formula  space group  functional  volume [Å³/atom]  experiment
CaSb3O4Br3  I4mm  r2SCAN+rVV10  19.1  -
tetragonal Ag4 Yb1  I4/m  DFT-r2SCAN  19.3  -
monoclinic As2 Ba1 Ga2  P21/c  DFT-r2SCAN  26.0  volume 25.62 Å³/atom (200 K, diffraction)
trigonal Al2 Ge1 Lu1 Si1  P3m1  DFT-r2SCAN  19.6  -
monoclinic Co1 F5 Li3  P21  r2SCAN+U  9.2  -
hexagonal zirconium monotelluride  P-6m2  r2SCAN+rVV10  24.0  volume 23.68 Å³/atom (diffraction)
orthorhombic Sb1 Sr1 Tl1  Pnma  r2SCAN+rVV10  33.6  -
orthorhombic Cs1 H2 P1  Amm2  r2SCAN+rVV10  21.5  -
tetragonal In8 Lu1 P9 S36  I-4  r2SCAN+rVV10  24.2  -
tetragonal Ca2 H5 Ni1 Rh1  P4/mmm  DFT-PBEsol  9.9  -
guanajuatite (bismuth selenide)  -  r2SCAN+D4  28.8  volume 28.11 Å³/atom (diffraction)
ZrMo2C  I4/mmm  DFT-r2SCAN  14.8  -